Calculated properties

Crystal & Space group & Case & Method & Conduction-band effective mass [m₀] & measured \\
\hline
triclinic As4BrC12F31N12 & P1, No. 1 & - & r2SCAN, without spin-orbit coupling, over all directions & 42.45 & - \\
rhombohedral Hg3GaF6 (mercury gallium fluoride) & R-3m, No. 166 & - & r2SCAN+rVV10 & 0.59 & - \\
trigonal potassium tellurite & P-3, No. 147 & - & r2SCAN+rVV10 & 1.24 & - \\
rock-salt barium oxide & - & - & HSE06 with spin-orbit coupling where it matters, over all directions & 0.50 & BaO (phase not stated): electron mass 0.86 m_e (500 to 700 K, polaron, Hall mobility) \\
monoclinic BiFO3S & P2_1/m, No. 11 & - & r2SCAN+rVV10 & 0.84 & - \\
InGa3(BO3)4 & R32 & - & r2SCAN+rVV10 & 0.49 & - \\
trigonal AlAs2GaO8 & P-31m, No. 162 & - & r2SCAN+rVV10 & 0.30 & - \\
monoclinic As2S6Sr3 & C2/c, No. 15 & - & r2SCAN, over all directions & 0.77 & - \\
rhombohedral MgNi4O8 (magnesium nickel oxide) & R-3m, No. 166 & - & r2SCAN+U+rVV10, without spin-orbit coupling, over all directions & 1.38 & - \\
trigonal Mg2CdO3 (magnesium cadmium oxide) & P-3m1, No. 164 & - & HSE06 with spin-orbit coupling where it matters, over all directions & 0.34 & - \\
trigonal lead metaantimonate & P-31m, No. 162 & - & HSE06 with spin-orbit coupling where it matters, over all directions & 0.41 & - \\
monoclinic IO5Ta & Pm, No. 6 & - & HSE06 with spin-orbit coupling where it matters, over all directions & 0.81 & - \\
trigonal NaO6Rb3Te2 & P-3, No. 147 & - & r2SCAN+rVV10 & 1.38 & - \\
tetragonal LiBeGa4As5 (lithium beryllium gallium arsenide) & I-4, No. 82 & - & r2SCAN, without spin-orbit coupling, over all directions & 0.14 & - \\
alpha-Ga2O3 & R-3c & - & r2SCAN meta-GGA & 0.26 & Ga2O3 (alpha (corundum, rhombohedral), R-3c): electron mass 0.297 m_e (film, in the basal plane, infrared ellipsometry) \\
tetragonal Ba2F6Hf2K2MgO5 & P4/nmm, No. 129 & - & r2SCAN+rVV10 & 0.60 & - \\
orthorhombic BrCl2In & Cccm, No. 66 & - & r2SCAN+rVV10 & 0.48 & - \\
trigonal CuGaMg30O72V16 & P3, No. 143 & - & r2SCAN, without spin-orbit coupling, over all directions & 27.94 & - \\
tetragonal H2O4Pb3 & I-4, No. 82 & - & r2SCAN, over all directions & 0.67 & - \\
Ga4Al2O9 & C2/m & carriers: electrons & HSE06 with spin-orbit coupling where it matters, over all directions & 0.38 & - \\
rhombohedral GeO3Ra & R-3m, No. 166 & - & r2SCAN, without spin-orbit coupling, over all directions & 0.30 & - \\
rhombohedral Al2AsGa3O10 & R-3, No. 148 & - & r2SCAN+rVV10 & 0.36 & - \\